Simulation summary

DFT (PBEsol) predicts that NbMoNi2Co4 [#65] (lattice fixed to that of NbMoIr2Co4) has an average nearest-neighbor distance of 2.564 Å and a ⟨d⟩ from the Ni site to its 12 NNs of 2.604 Å.

SevenNet-0 (machine-learned potential) predicts that MgNi5 [#65] has a lowest ω_opt(Γ) (< 0 if imaginary) of 151.0 cm⁻¹.

r2SCAN+rVV10 gives Y2Cu4Sb5 [I4/mmm] a V/N of 21.3 Å³/atom.

r2SCAN+D3(BJ) gives C9H8BrNO2 [#2] (2 GPa) (remark: doubtful: the cell isn't fully relaxed) a V/N of 9.1 Å³/atom. As measured, C9H8BrNO2 (P-1) at ambient pressure has a volume of 11.08 Å³/atom (296 K, diffraction).

r2SCAN+SOC predicts that Ta2MoPt [#123] has a V/N of 16.6 Å³/atom.

DFT (PBEsol) gives AgInTe2 (silver indium telluride) [#156] a mean Fermi speed of 2.867 10⁵ m/s.

vdW-DF-C09 gives Ca2Al3GaSe8 [#6] a harmonic mean of the directional hole effective masses of 0.606 m0.

HSE06 hybrid DFT gives HfTiNbGa [P4mm] a lowest ω_opt(Γ) (< 0 if imaginary) of 126.7 cm⁻¹.